r²SCAN gives the (31-2) surface of X2-Y2SiO5 (C2/c) a surface energy σ of 1.31 J m⁻².

r²SCAN predicts that Pb15Zr16MoO48 (P1) has an incompressibility of 102 GPa.

r²SCAN gives a neutral V$_\text{Mo}$ center in orthorhombic Sc$_2$Mo$_3$O$_{12}$ a change in total cell magnetization due to one vacancy of 2 μ_B.

r2SCAN+rVV10 gives a (10$\bar{1}$4) slab of rhombohedral HgIn$_2$Te (R$\bar{3}$m, rhombohedral) a surface energy σ of 0.40 J m⁻².

the study of doping limits (r2SCAN, against HSE06's band edges) gives monoclinic Ag$_2$HgGeSeS$_3$ (Pc, monoclinic) a p-type pinning energy relative to the VBM of 0.37 eV and an n-type doping limit (E$_{CBM}$ − E$_F$) of 0.272 eV.

DD-RSH-CAM with spin-orbit coupling predicts that monoclinic ZnBe$_2$Te$_3$ (Cc, monoclinic) has a theoretical energy band gap of 2.70 eV.

HSE gives monoclinic Cu$_2$CdSnTe$_3$S (Cm, monoclinic) a volume of 28.0 Å^3/atom.

r²SCAN gives Ag2Br3 (R-3c) a mass density of 5.71 g/cc, a signed distance to the hull of all other phases (positive above) of 19 meV per atom, a cohesive energy (E$_{coh}$) of 2.32 eV/atom and an electronic DOS g(E$_F$) of 0.92 per eV per atom.

r²SCAN predicts that orthorhombic Sr$_2$GeSe$_4$ (Pnma, orthorhombic) has a theoretical energy band gap of 2.29 eV. Experiment gives Sr2GeSe4 (Ama2) a band gap of 2.0 eV (optical).

the RPA on formation and cohesion (on r2SCAN's orbitals) gives orthorhombic MgNi$_5$As$_2$ (Immm, orthorhombic) (remark: from grey As) an E$_f$ (RPA) of -0.25 eV/atom.

r²SCAN gives orthorhombic K$_2$CuNbS$_4$ (Fddd, orthorhombic) an electronic contribution to the dielectric constant from r2SCAN of 4.25.

the study of a defect (r2SCAN, against HSE06's band edges) predicts that an Al$_\text{i}$ center in cubic SrTiO$_3$ has a formation energy of the defect with the Fermi level at mid-gap, under growth conditions that favour it of -0.55 eV and an interstitial formation energy at mid-gap (elemental reference) of -1.11 eV.

r2SCAN+U predicts that Sr2NbMoO6 (C2/m) has a mass density of 5.82 g/cc and a signed distance to the hull of all other phases (positive above) of -53 meV per atom.

r2SCAN+rVV10 predicts that trigonal Sc$_2$TeO$_6$ (P321, trigonal) has an incompressibility of 171 GPa.

r²SCAN predicts that tetragonal Zn$_2$GaPN$_4$ (I$\bar{4}$, tetragonal) has a theoretical direct band gap of 3.39 eV.

r2SCAN+rVV10 gives orthorhombic ordered ScTe$_{0.75}$Se$_{0.25}$ (Cmmm, orthorhombic) a ΔE$_f$ of -1.43 eV/atom.